Q: What does hybrid DFT (HSE06) give for beta-KBiS2?
A: The computed smallest direct band-gap energy E_g,dir is 2.46 eV and the bandgap calculated with spin–orbit coupling (SOC) is 1.53 eV.
When KBiS2 (R-3m) is measured, the band gap is 1.55 eV (powder, diffuse reflectance). When KBiS2 (alloy, Fm-3m) is measured, the band gap is 1.23 eV (diffuse reflectance).

Task: estimate the r²SCAN+rVV10 result for Chevrel phase InMo6S8.
Answer: volume 18.2 Å3/atom

Q: What does DFT (r2SCAN) give for thenardite-type Ag2SO4?
A: The volume is 13.7 Å3/atom.
As measured, Ag2SO4 (Fddd) has a volume of 13.40 Å³/atom (diffraction).

Q: What does DFT (r2SCAN) give for Na2TeO4 (P2/c)?
A: The heat of formation is -1.49 eV/atom.
When Na2TeO4 (phase not stated) is measured, the formation enthalpy is -1270.7 kJ/mol (298 K).

Task: estimate the r²SCAN+rVV10 result for Cd3SnSe5 (C222).
Answer: heat of formation -0.62 eV/atom

Q: What does optB86b-vdW give for MgBr2 (P-3m1)?
A: The volume is 26.7 Å3/atom.

Task: estimate the DFT (r2SCAN) result for KPaO3 (Pm-3m).
Answer: density ρ 6.39 g/cm^3 and E_coh per atom 6.52 eV/atom

Q: What does DFT (r2SCAN) give for Rb3(N3)Cl2 (C2/m)?
A: The density ρ is 2.62 g/cm^3, the signed distance to the hull of all other phases (positive above) is 16 meV/atom and the E_coh per atom is 3.59 eV/atom.

Q: What does DFT (r2SCAN) give for Nb3GaB5 (P-62m)?
A: The volume is 10.4 Å3/atom.

Q: What does DFT (r2SCAN) give for Lu2O3 (R-3c) (temperature: 300)?
A: The four-phonon scattering rate of heat-carrying phonons normalized to their total rate at 300 K (Boltzmann equation, r2SCAN functional) is 4 % and the Λ_50 at 300 K (phonon BTE, r2SCAN) is 139.4 nm.

Task: estimate the r²SCAN+rVV10 result for Sr4SbBr5 (Immm).
Answer: volume 35.7 Å3/atom

Q: What does DFT (r2SCAN) give for TiCrH4 (R-3m)?
A: The net spin moment is 0.00 μ_B/atom.

Task: estimate the DFT (r2SCAN) result for MgPdSe (F-43m).
Answer: volume 19.1 Å3/atom

Q: What does DFT-PBEsol give for BaPdSb3 (Pm-3m)?
A: The volume is 29.7 Å3/atom.

Q: What does DFT (r2SCAN) give for LiCaGe (Pnma)?
A: The rms Fermi velocity is 3.45 10⁵ m/s and the maximum-to-minimum plasma frequency ratio is 1.82.

Task: estimate the r²SCAN+rVV10 result for Tl4HSCl3 (R3m).
Answer: volume 26.1 Å3/atom